formula; space group; case; method; remark; maximum zone-center phonon frequency (no LO-TO splitting) [cm-1]; lab value
trigonal Ca3Mg2Cu2As4; P-3m1; -; HSE06; without LO-TO splitting; 299; -
Cd4Hg2Se2TeS3; C2; -; PET-MAD-S 1.6 (machine-learned potential); without LO-TO splitting; 262; -
hexagonal HfCu2; P6/mmm; (0001) biaxial strain, ε = +0.75%; SG4; without LO-TO splitting; 239; -
rhombohedral Ca2PI; R3m; -; PET-OMAD-S (machine-learned potential); without LO-TO splitting; 258; -
antiperovskite La3AlN; Pm-3m; -; MACE-MPA-0 (machine-learned potential); without LO-TO splitting; 206; -
tetragonal WPd3In2; P4/mmm; -; HSE06; without LO-TO splitting; 178; -
Ba4CaTe5; I4/mmm; on the lattice of Sr4CaTe5; r²SCAN; without LO-TO splitting; 200; -
orthorhombic BaZnAgSnGe; Imm2; -; GGA-PBEsol; without LO-TO splitting; 182; -
monoclinic MgSnO3; P21/m; -; rigid-ion Morse (force field); without LO-TO splitting; 779; -
TlBiTe2; R3m; -; GGA-PBEsol; without LO-TO splitting; 117; -
rhombohedral Ba2AgCu; R3m; (11-20) biaxial strain, ε = -3%; MACE-MPA-0 (machine-learned potential); without LO-TO splitting; 134; -
rhombohedral Cd2Zn2S3Te; R3m; -; GGA-PBEsol; without LO-TO splitting; 325; -
half-Heusler MnCoTe; -; +3% axial strain in the [111] direction; GGA-PBEsol; without LO-TO splitting; 253; -
monoclinic La6As2SbBi3; C2/m; P = 3 GPa; PET-MAD-S 1.6 (machine-learned potential); without LO-TO splitting; 151; -
orthorhombic LiInF4; Cmmm; -; PET-MAD-S 1.6 (machine-learned potential); without LO-TO splitting; 527; -
rhombohedral AlZn3GaSe6; R3m; -; PET-OMAD-S+D3(BJ) (machine-learned potential); without LO-TO splitting; 362; -
cubic LiTaIrIn; F-43m; -; PET-OMat-S (machine-learned potential); without LO-TO splitting; 393; -
orthorhombic CaCdCu4O6; Pmm2; under biaxial strain of +3% in the (100) plane, other dimensions fixed; r²SCAN; without LO-TO splitting; 594; -
rhombohedral Mg2In3GaO8; R-3m; -; r²SCAN; without LO-TO splitting; 627; -
rhombohedral EuNi3; R-3m; -; SevenNet-0 (machine-learned potential); without LO-TO splitting; 249; -
tetragonal SrCaRu2Ge2; P4mm; -; PET-OMAD-S (machine-learned potential); without LO-TO splitting; 260; -
monoclinic PbCO2Cl; C2/m; (010) biaxial strain, ε = -1%; GGA-PBEsol; without LO-TO splitting; 1626; -
In3BP3Sb; Amm2; -; PET-MAD-S 1.6 (machine-learned potential); without LO-TO splitting; 584; -
rhombohedral Au2Ag3; R-3m; using the Ni2Ag3 cell parameters; GGA-PBEsol; without LO-TO splitting; 265; -
trigonal In2Se; P-3m1; using the In2Te cell parameters; HSE06; without LO-TO splitting; 93; -
trigonal CaMg2PAs; P3m1; -; PET-MAD-S 1.6 (machine-learned potential); without LO-TO splitting; 313; -
cubic NbRu3B; Pm-3m; -; GGA-PBEsol; without LO-TO splitting; 701; -
monoclinic MgPbCdCuTe4; P2/m; -; r²SCAN; without LO-TO splitting; 298; -
AgIn2PSe2; I-4m2; -0.5% biaxial strain in the (001) plane; optPBE-vdW; without LO-TO splitting; 295; -
tetragonal Sc2CrAuC; P4/mmm; P = 4 GPa; r²SCAN; without LO-TO splitting; 728; -
RbLi2Sb; R-3m; -; WC; without LO-TO splitting; 403; -
hexagonal BaO; P63/mmc; from an initial WZ structure; PET-OMAD-S (machine-learned potential); without LO-TO splitting; 264; BaO (Fm-3m): highest zone-centre phonon 146 cm⁻¹ (infrared TO mode)